Simulation summary

r2SCAN predicts that ilmenite NiTiO3 (space group R-3) (remark: not the ground state) has a total magnetic moment per atom of 0.40 μ_B/atom. Measurements on it find a saturation moment per atom of 0.446 μB (in a saturating field, 1.5 K, pulsed-field magnetisation).
rev-vdW-DF2 predicts that V3SSe5 (space group Cm) (on the lattice of Mo3SSe5) has a total magnetic moment per atom of 0.29 μ_B/atom.
PBEsol predicts that rhombohedral Nb4Mo2Co7 (space group R3m) (+1.2% biaxial strain in the (0001) plane) has a total magnetic moment per atom of 0.11 μ_B/atom.
PBEsol predicts that orthorhombic Nb2MoIr3Co6 (space group Pmmm) (+1.2% biaxial strain in the (001) plane) has a total magnetic moment per atom of 0.04 μ_B/atom.
r2SCAN predicts that rhombohedral bismuth manganite (BiMnO3) (space group R3m) has a total magnetic moment per atom of 0.80 μ_B/atom. Experimentally, BiMnO3 (monoclinic perovskite, C2/c) has a saturation moment per atom of 0.72 μB.
r2SCAN gives VZnGa (space group P63/mmc) (at 1.5 GPa) a total magnetic moment per atom of 0.53 μ_B/atom.
LDA predicts that tetragonal V2Fe3Al (space group P4/mmm) has a total magnetic moment per atom of 0.10 μ_B/atom.
HSE06 gives trigonal SrFeCr2O8 (space group P-3m1) (-2% uniaxial strain along [11-20]) a total magnetic moment per atom of 0.33 μ_B/atom.
TM gives tetragonal LaFe4Al8 (space group I4/mmm) a total magnetic moment per atom of 0.46 μ_B/atom.
PBEsol+SOC gives HfVF6 (space group Fm-3m) a total magnetic moment per atom of 0.37 μ_B/atom.
r2SCAN-L gives monoclinic manganese(III) fluoride (MnF3) (space group C2/c) (spins parallel) a total magnetic moment per atom of 1.00 μ_B/atom.
r2SCAN-L gives tetragonal LaNiNb2O7Cl (space group P4/mmm) a total magnetic moment per atom of 0.17 μ_B/atom.
WC predicts that trigonal Mn2FePdNi2 (space group P3m1) has a total magnetic moment per atom of 1.91 μ_B/atom.
LDA gives L21 NbCo2Al a total magnetic moment per atom of 0.43 μ_B/atom. As measured, it has a saturation moment per atom of 0.3375 μB.
HSE06 predicts that rhombohedral Cu2Cr3SbSe8 (space group R-3m) (spins up-up-down) has a total magnetic moment per atom of 0.20 μ_B/atom.
r2SCAN+rVV10 gives tetragonal Mn3Co4Si (space group I4/mmm) a total magnetic moment per atom of 1.63 μ_B/atom.
HISS predicts that cubic Mn3As (space group Pm-3n) has a total magnetic moment per atom of 2.60 μ_B/atom.
PBEsol predicts that monoclinic Mn2PdNi3 (space group P2/m) has a total magnetic moment per atom of 1.54 μ_B/atom.
HSE06 gives tetragonal Rb2NiF5 (space group P4/mmm) (spins alternating (001) planes) a total magnetic moment per atom of 0.00 μ_B/atom.
N12 gives rhombohedral Cs4CrGeBr12 (space group R-3m) (-3% uniaxial strain along [0001]) a total magnetic moment per atom of 0.12 μ_B/atom.
r2SCAN-L gives tetragonal americium dioxide (AmO2) (space group P42/mnm) a total magnetic moment per atom of 1.67 μ_B/atom.
HISS gives monoclinic MnFe8Pt3 (space group P2/m) (remark: not the ground state; doubtful: the cell isn't fully relaxed) a total magnetic moment per atom of 2.55 μ_B/atom.
vdW-DF-cx predicts that orthorhombic Co4PtPdNi2 (space group Cmmm) (at 10 GPa) has a total magnetic moment per atom of 1.10 μ_B/atom.
HSE03 gives tetragonal CoPtNi2Al4 (space group P4mm) a total magnetic moment per atom of 0.17 μ_B/atom.
r2SCAN gives tetragonal manganese telluride (MnTe) (space group P42/mnm) (on the lattice of ZnTe) a total magnetic moment per atom of 2.45 μ_B/atom.
r2SCAN gives orthorhombic Co3Pt2PdNi2 (space group Pmmm) (+2.4% uniaxial strain along [001], other dimensions held) a total magnetic moment per atom of 1.11 μ_B/atom.
PBEsol predicts that cubic TaCo4Cu (space group F-43m) (+3% biaxial strain in the (001) plane) (remark: doubtful) has a total magnetic moment per atom of 0.48 μ_B/atom.
PBEsol predicts that tetragonal CrMnPd6 (space group P4/mmm) (on the lattice of CrMnNi6) has a total magnetic moment per atom of 0.72 μ_B/atom.
SCAN+rVV10 predicts that tetragonal RbMnS2 (space group I-4m2) (remark: not the ground state) has a total magnetic moment per atom of 1.00 μ_B/atom.
EV93 predicts that triclinic C6H12CuN2O8 (space group P-1) has a total magnetic moment per atom of 0.03 μ_B/atom.
PBEsol+SOC predicts that rhombohedral LiIrF6 (space group R-3m) has a total magnetic moment per atom of 0.11 μ_B/atom.
r2SCAN predicts that Fe2NiZnC (space group P4/mmm) (on the lattice of Fe2NiZnN) has a total magnetic moment per atom of 0.97 μ_B/atom.